Calculated properties

HfTiO4 (space group P-421m), (100) surface, 4.7 Å film
functional: DFT (LDA)
calculated smallest valence-to-conduction band gap at the same k-point: 3.644 eV

S1 Sb2 Se1 Te1 (space group R3m, No. 160), nanosheet, 2L
functional: HSE06@PBE
calculated smallest valence-to-conduction band gap at the same k-point: 0.897 eV

MoSeTe (space group R3m)
functional: r2SCAN+D3(BJ)
calculated smallest valence-to-conduction band gap at the same k-point: 1.379 eV

Nb2O5 (space group Pmmn), (010) surface, 6.4 Å film
functional: HSE06@PBE
calculated smallest valence-to-conduction band gap at the same k-point: 4.821 eV
experimental value: bulk Nb2O5 (orthorhombic, Pbam): band gap = 3.5 eV

Pb2SeTe (space group R-3m)
functional: HSE06@PBE
calculated smallest valence-to-conduction band gap at the same k-point: 0.960 eV
experimental value: PbSe0.5Te0.5 (alloy, Fm-3m): band gap = 0.3 eV (300 K, optical gap)

Si2 Sn1 (space group P3m1, No. 156)
functional: DFT-PBE
remark: doubtful: the gap is so narrow that the bands may be crossed or inverted
calculated smallest valence-to-conduction band gap at the same k-point: 0.141 eV

boron nitride (space group Fmm2, No. 42), nanosheet, number of layers: 1
functional: non-SCC DFTB+LJ (tight binding)
calculated smallest valence-to-conduction band gap at the same k-point: 3.937 eV
experimental value: BN (hexagonal (h-BN), P63/mmc): smallest direct gap = 6.45 eV (film, doped, 300 K, photocurrent excitation spectroscopy)

magnesium germanium phosphide (space group I-42d, No. 122)
functional: rev-vdW-DF2
calculated smallest valence-to-conduction band gap at the same k-point: 1.424 eV
experimental value: MgGeP2 (sphalerite, F-43m): band gap = 2.0 eV

GaTeCl (space group Pnnm), sheet, 3 layers
functional: PBE+D3
calculated smallest valence-to-conduction band gap at the same k-point: 2.337 eV

Cl1 H1 Na2, (11-20) slab, around 7 Å thick, {110} surface in the parent cubic setting, substitutional Br on the outermost Cl sites
functional: HSEsol
calculated smallest valence-to-conduction band gap at the same k-point: 4.333 eV

lonsdaleite (carbon), (0001) facet, 12.5 Å thick hydrogen-passivated film
functional: DFT-PBEsol
calculated smallest valence-to-conduction band gap at the same k-point: 2.422 eV
experimental value: bulk C (diamond, Fd-3m): smallest direct gap = 7.35 eV

aluminium tantalate (space group C2/m, No. 12)
functional: DFT-r2SCAN
calculated smallest valence-to-conduction band gap at the same k-point: 4.915 eV

lead carbonate, (010) slab, about 8 Å thick, with sulfur in place of the outermost oxygen
functional: HSE06@PBE
calculated smallest valence-to-conduction band gap at the same k-point: 3.317 eV

SnGe2S3Se3 (space group P31m), sheet, 2 layers
functional: r2SCAN+rVV10
calculated smallest valence-to-conduction band gap at the same k-point: 0.928 eV

3R-tungsten disulphide, nanosheet, 2L
functional: rev-vdW-DF2
calculated smallest valence-to-conduction band gap at the same k-point: 1.823 eV
experimental value: bulk WS2 (3R, R3m): smallest direct gap = 2.06 eV (77 K, A exciton transition energy, exciton binding not added)

BiSbTe3 (space group R3m)
functional: PBE+D3(BJ)
remark: doubtful: the gap is so narrow that the bands may be crossed or inverted
calculated smallest valence-to-conduction band gap at the same k-point: 0.063 eV